Calculated properties

When Si$_3$Ge$_5$ (P$\bar{4}$3m, no. 215) is calculated with GFN1-xTB (tight binding), the volume per atom is 23.4 A^3/atom.
When GeSi$_5$N$_8$ (Pm, no. 6) (+2.25% [001]/[010] shear strain) is calculated with PBEsol, the hole eff. mass (directional harmonic avg.) is 1.027 mₑ.
We ran rigid-ion Morse (force field) on Ba$_2$SrTi$_3$O$_9$ (P4mm, no. 99) (biaxial ε$_∥$ = -1.2%, (001) plane) (remark: doubtful) and found that its volume per atom is 12.4 A^3/atom.
We ran MACE-MPA-0+D3(BJ) (machine-learned potential) on cubic CsO$_4$Cl (under uniaxial strain of +1% in the [110] direction) and found that its E(ε) − E(0) is 0.079 meV per atom and its σ$_{uniaxial}$ (tensile > 0) is 0.124 GPa.
When stishovite (silicon dioxide) (P4$_2$/mnm, no. 136) is calculated with PBE, the m$_e$* is 0.43 mₑ. In experiments on SiO2 (amorphous), the electron mass is 0.5 m_e (film, tunnelling effective mass, thermally grown thin oxide, Fowler-Nordheim tunnelling).
When Ta2WCN2 (Pm, No. 6) (-2.4% biaxial strain in the (010) plane) is calculated with LDA, the density of states within about 0.2 eV of the Fermi energy is 0.139 states/eV per atom.
We ran r2SCAN on ScInO$_3$ (R3c, no. 161) (keeping the ScBiO$_3$ lattice) and found that its average nearest-neighbor distance is 2.194 Å and its average In-site bond length (6 nearest neighbors) is 2.287 Å.
We ran GFN1-xTB (tight binding) on Ti$_3$SiO$_8$ (C2/m, no. 12) (biaxial ε$_∥$ = +1%, (001) plane) and found that its calculated band gap E$_g$ is 1.45 eV.
When In$_2$B$_3$PSb$_4$ (R3m, no. 160) is calculated with PET-OMat-S (machine-learned potential), the E$_f$ is 0.27 eV/atom.
We ran PBEsol on MgV$_2$O$_4$ (I4$_1$/amd, no. 141) (biaxial ε$_∥$ = +0.5%, (001) plane) and found that its density of states within about 0.4 eV of the Fermi energy is 0.637 states/eV per atom, its E(ε) − E(0) is 0.378 meV per atom and its direction-averaged in-plane stress σ$_{ip}$ (positive for tension) is 1.042 GPa.
We ran PBE on Hf3ZrO8 (I-42m) and found that its m$_e$* is 0.91 mₑ.
We ran PBEsol+SOC on a 2D sheet of H$_2$CdO$_2$ and found that its calculated direct band gap is 2.187 eV.
When rubidium antimonide (Rb$_3$Sb) (Fm$\bar{3}$m, no. 225) (under 2 GPa pressure) is calculated with GW (G0W0@PBE), the calculated band gap E$_g$ is 2.16 eV. In the lab, Rb3Sb (β, cubic) at ambient pressure shows a band gap of 1.0 eV.
When Cr$_6$GaAl (Pm$\bar{3}$, no. 200) is calculated with MACE-MPA-0 (machine-learned potential), the E$_f$ is -0.04 eV/atom.
When Ni2TeO6 (P42/mnm) (on the lattice of Cr2TeO6) is calculated with PBE, the density of states within about 0.4 eV of the Fermi energy is 0.482 states/eV per atom.
We ran PBEsol on D022 TaGa$_3$ (biaxial ε$_∥$ = +2%, (001) plane) (remark: without LO-TO splitting) and found that its maximum zone-center phonon frequency (no LO-TO splitting) is 205 1/cm.
When InAlN$_2$ (P3m1, no. 156) is calculated with PET-MAD-S 1.6 (machine-learned potential), the volume per atom is 12.9 A^3/atom.
When hafnium ditelluride (HfTe$_2$) (P$\bar{3}$m1, no. 164) (biaxial ε$_∥$ = -1%, (0001) plane) is calculated with PBE+rVV10L, the density of states within about 0.2 eV of the Fermi energy is 0.295 states/eV per atom, the Fermi velocity averaged over the Fermi surface is 5.053 10⁵ m/s, the E(ε) − E(0) is 1.515 meV per atom and the direction-averaged in-plane stress σ$_{ip}$ (positive for tension) is -0.791 GPa.
When H$_4$FePtO$_4$ (P2/m, no. 10) (keeping the H$_4$FeNiO$_4$ lattice) is calculated with r2SCAN+rVV10, the net magnetic moment μ is 0.21 Bohr magnetons per atom.
When 2H-tungsten diselenide (P6$_3$/mmc, no. 194) (+4.5% [1$\bar{1}$00]/[0001] shear strain) is calculated with PBE, the calculated band gap E$_g$ is 0.87 eV. As measured, WSe2 (P63/mmc) has a band gap of 1.2 eV (n-type).
We ran r2SCAN on In$_2$GaAlN$_4$ (P2$_1$, no. 4) (+1.5% [100]/[010] shear strain) and found that its E(ε) − E(0) is 0.668 meV per atom and its σ$_{shear}$ is 1.093 GPa.
We ran PET-OMat-S (machine-learned potential) on VSi$_5$C$_6$ (P$\bar{4}$m2, no. 115) (under 10 GPa pressure) and found that its volume per atom is 10.2 A^3/atom.
When niobium arsenide (NbAs) (P$\bar{6}$m2, no. 187) is calculated with TPSS, the calculated band gap E$_g$ is 0.00 eV. When NbAs (I41md) is measured, the band gap is 0 eV (metallic, no gap).
We ran PET-OMat-S (machine-learned potential) on TiNb3Co8 (P-4m2) and found that its volume per atom is 12.5 A^3/atom.